First-principles data

With GGA-PBE, we obtain for InLiO [P4/mmm] (at 10 GPa) a density of states N(E) averaged over approximately E_F ± 0.2 eV of 0.125 states/eV per atom.
With GGA-PBE, we obtain for Ce2FeAlO6 [No. 123] a net magnetic moment μ of 0.3 μB per atom.
With GGA-PBE, we obtain for Li4SnSiP4 [No. 38] (remark: doubtful: it includes the strain energy of another functional's geometry) a ΔH_f of -0.2 eV per atom.
Calculations on GeSb2Se2Te2 [No. 119] with AM05 yield an average volume per atom of 29 Å^3/atom.
Calculations on In4NPAs2 [No. 111] (pressurized to 1 GPa) with optB88-vdW (remark: doubtful) yield a density of states N(E) averaged over approximately E_F ± 0.2 eV of 0.070 states/eV per atom.
In the lab, Ti (P63/mmc) shows a volume of 17.66 Å³/atom (diffraction). With GGA-PBE, we obtain for α-Ti [No. 194] an average volume per atom of 17 Å^3/atom.
With LDA, we obtain for B3N2P [No. 8] an electron band mass of 0.48 m_0.
With GGA-PBEsol, we obtain for Zr3Mo2WN6 [No. 156] a volumetric mass density of 9.329 g cm⁻³, an average nearest-neighbor distance of 2.204 Å, a lattice parameter a of 2.945 Å, a c-axis length of 17.38 Å and an average W-site bond length (6 nearest neighbors) of 2.175 Å.
Calculations on Na2NiVO4 [No. 12] with LDA (remark: doubtful: it includes the strain energy of another functional's geometry) yield a ΔH_f of -1.9 eV per atom.
Calculations on CdZnW2O8 [No. 3] with mBJ yield a calculated electronic band gap of 3.9 eV.
Calculations on YSc2InN4 [No. 10] with LAK yield an average volume per atom of 13 Å^3/atom.
When LiGaO2 (Pna21) is measured, the volume is 10.75 Å³/atom (diffraction). With LDA, we obtain for LiGaO2 [P63/mmc] an average volume per atom of 11 Å^3/atom.